Simulation summary

G₀W₀@r2SCAN gives ZnCN2 in R3m a lowest direct QP gap from one-shot GW starting from r2SCAN of 5.45 eV and a minimum direct gap minus fundamental gap from G0W0 on top of r2SCAN of 0.58 eV.
isotropic Eliashberg theory in PBEsol gives RhCuBe2 in Fm-3m a superconducting transition temperature from isotropic Eliashberg theory of 0.0 K.
r2SCAN predicts that NiPdAs in P-62m has a solar absorptance of a flat surface of 44 %, a −Re(ε)/Im(ε) at a wavelength of 633 nm of 0.00, an optical reflectance for 633 nm light of 53 %, a daylight transmittance at a film thickness of 10 nm of 26 %, a polarization contrast in reflectance at 633 nm of 6 points and an ω_p,mid/ω_p,max (principal values) of 0.96.
r2SCAN, averaged at 300 K predicts that Zr2I3Cl in Cm has a ⟨m_h*⟩ of 1.28 m_e.
r2SCAN+rVV10 predicts that verneite (Na2Ca3Al2F14) has a static dielectric constant ε_0 of 6.6.
HSE06 predicts that HgPtS2 in C2/m has an enthalpy of formation of -0.40 eV atom⁻¹.
r2SCAN+U predicts that CoSb2O6 in P-31m has a largest atom-resolved magnetic moment of 2.69 μ_B, a spontaneous magnetization of 0.00 T and an energy of the lowest non-ferromagnetic order relative to the ferromagnetic state of -5 meV per magnetic atom. Measurements on CoSb2O6 (P42/mnm) find an ordered moment of 3.3 μB (powder, for Co, neutron diffraction).
r2SCAN+rVV10 gives RePt6Cu2 in P-3m1 a width of the photon-energy range with indefinite permittivity of 0.00 eV, a chroma √(a*² + b*²) of 2, a lightness L* of 86, an a* value of 1, a CIE b* of 2 and a smallest eigenvalue of the plasma frequency tensor of 3.67 eV.